Calculated properties

CuAlSTe (space group #24), Cl on the S site, 1 in 8 | HSE06 | calculated largest spacing between adjacent energy levels near the Fermi level: 1.834 eV | calculated energy separation between the highest filled and lowest empty states: 0.000 eV
thortveitite-type Y2Si2O7, Ge on the O site (site 3 of 3), 4.76% Ge | r²SCAN | calculated largest spacing between adjacent energy levels near the Fermi level: 1.689 eV | calculated energy separation between the highest filled and lowest empty states: 1.689 eV
CsPO2H2 (space group #62) | SG4 | calculated largest spacing between adjacent energy levels near the Fermi level: 5.196 eV | calculated energy separation between the highest filled and lowest empty states: 5.196 eV
SrZnOTe (space group #186), neutral vacancy on the Sr sublattice, 32-atom cell | PBEsol+U | calculated largest spacing between adjacent energy levels near the Fermi level: 2.185 eV | calculated energy separation between the highest filled and lowest empty states: 0.000 eV
NaBeSb (space group P63/mmc) | vdW-DF3-opt1 | calculated largest spacing between adjacent energy levels near the Fermi level: 0.963 eV | calculated energy separation between the highest filled and lowest empty states: 0.963 eV
Mn2SnF6 (space group P-31m) | LDA | calculated largest spacing between adjacent energy levels near the Fermi level: 1.925 eV | calculated energy separation between the highest filled and lowest empty states: 1.925 eV
TiO2 (titanium oxide) (space group #87), N on the O site (2-fold site), 1 in 24 | GW (G0W0 from r2SCAN) | calculated largest spacing between adjacent energy levels near the Fermi level: 1.910 eV | calculated energy separation between the highest filled and lowest empty states: 1.910 eV; vs measured: undoped TiO2 (phase not stated): band gap 3.0 eV (298 K)
CsPSSe2 (space group #71), Bi on the Se site, 1 in 16 | RS-DDH | calculated largest spacing between adjacent energy levels near the Fermi level: 1.733 eV | calculated energy separation between the highest filled and lowest empty states: 1.733 eV | M_tot per cell: 1 Bohr magnetons | max. atomic spin moment m_s: 0.289 Bohr magnetons
K3HWOS4 (space group Pmn21), V substituting for W, 1 in 4 | HSE06 | calculated largest spacing between adjacent energy levels near the Fermi level: 2.313 eV | calculated energy separation between the highest filled and lowest empty states: 0.973 eV | M_tot per cell: 1 Bohr magnetons | max. atomic spin moment m_s: 0.268 Bohr magnetons
MgHg2SSe2 (space group #36) | r2SCAN+D3(BJ) | calculated largest spacing between adjacent energy levels near the Fermi level: 0.811 eV | calculated energy separation between the highest filled and lowest empty states: 0.811 eV
LiSrBO3 (space group P21/c), Ca substituting for Sr, 1 in 4 | PBE0 | calculated largest spacing between adjacent energy levels near the Fermi level: 7.027 eV | calculated energy separation between the highest filled and lowest empty states: 7.027 eV; vs measured: LiSrBO3 (P21/c): optical gap 5.81 eV (powder, Gd-doped phosphor study, sol-gel, diffuse reflectance)
Ca3V2O8 (space group C2/m), Co substituting for V, 1 in 8 | DD-r2SCANH | calculated largest spacing between adjacent energy levels near the Fermi level: 3.289 eV | calculated energy separation between the highest filled and lowest empty states: 3.289 eV | M_tot per cell: 4 Bohr magnetons | max. atomic spin moment m_s: 2.642 Bohr magnetons; vs measured: undoped Ca3V2O8 (R3c): optical gap 3.5 eV (fundamental absorption boundary, optical absorption)
SnZnSeTe, neutral vacancy on the Se sublattice in a sheet, 36-atom cell | SOGGA | calculated largest spacing between adjacent energy levels near the Fermi level: 1.078 eV | calculated energy separation between the highest filled and lowest empty states: 0.000 eV
K2Cu4Nb2TeSe7 (space group P1), middle pair | r²SCAN | calculated largest spacing between adjacent energy levels near the Fermi level: 1.574 eV | calculated energy separation between the highest filled and lowest empty states: 1.574 eV
In2AlAs3 (indium aluminum arsenide) (space group #1) | r²SCAN | calculated largest spacing between adjacent energy levels near the Fermi level: 0.742 eV | calculated energy separation between the highest filled and lowest empty states: 0.742 eV
B1 GaN, Fe on the Ga site, 1 in 27 | DD-RSH-CAM (remark: doubtful) | calculated largest spacing between adjacent energy levels near the Fermi level: 2.302 eV | calculated energy separation between the highest filled and lowest empty states: 2.302 eV | M_tot per cell: 1 Bohr magnetons | max. atomic spin moment m_s: 1.137 Bohr magnetons; vs measured: undoped GaN (wurtzite, P63mc): band gap 3.4 eV (optical)
In2GeTe (space group #122) | PBE0 | calculated largest spacing between adjacent energy levels near the Fermi level: 0.991 eV | calculated energy separation between the highest filled and lowest empty states: 0.991 eV
PdSiS3 (space group #12), Bi on the Pd site, 1 in 6 | HSE06 (remark: doubtful: a hybrid seldom loses a moment, so this one has probably kept a false state from its start) | calculated largest spacing between adjacent energy levels near the Fermi level: 1.590 eV | calculated energy separation between the highest filled and lowest empty states: 0.000 eV | M_tot per cell: 0.000 Bohr magnetons | max. atomic spin moment m_s: 0.000 Bohr magnetons
α-HgS, As on the Hg site, 8.33% As | HSE06 | calculated largest spacing between adjacent energy levels near the Fermi level: 1.555 eV | calculated energy separation between the highest filled and lowest empty states: 0.000 eV; vs measured: undoped HgS (P3121): band gap 2.0 eV (red form)
Ga3Al11ZnP6As9 (space group #8) | r²SCAN | calculated largest spacing between adjacent energy levels near the Fermi level: 1.780 eV | calculated energy separation between the highest filled and lowest empty states: 0.000 eV
Mg2Y3CrS8 (space group R-3m), Br substituting for S (next to 1 Mg and 3 Y), 1 in 16 | HSE06 | calculated largest spacing between adjacent energy levels near the Fermi level: 1.744 eV | calculated energy separation between the highest filled and lowest empty states: 0.000 eV | M_tot per cell: 7 Bohr magnetons | max. atomic spin moment m_s: 3.481 Bohr magnetons
monoclinic WO3 (space group #14), Na on the W site (site 2 of 2), 1 in 8 | HSE06 | calculated largest spacing between adjacent energy levels near the Fermi level: 2.014 eV | calculated energy separation between the highest filled and lowest empty states: 2.014 eV | M_tot per cell: 3 Bohr magnetons | max. atomic spin moment m_s: 1.129 Bohr magnetons; vs measured: undoped WO3 (P21/c): band gap 2.7 eV
Rb2LiTiCl6 (rubidium lithium titanium chloride) (space group #164), neutral vacancy on the Rb sublattice, 30-atom cell | HSE06 | calculated largest spacing between adjacent energy levels near the Fermi level: 1.974 eV | calculated energy separation between the highest filled and lowest empty states: 0.000 eV | M_tot per cell: 2 Bohr magnetons | max. atomic spin moment m_s: 0.618 Bohr magnetons
MgCdSn2As4 (magnesium cadmium tin arsenide) (space group #82) | r²SCAN | calculated largest spacing between adjacent energy levels near the Fermi level: 0.511 eV | calculated energy separation between the highest filled and lowest empty states: 0.511 eV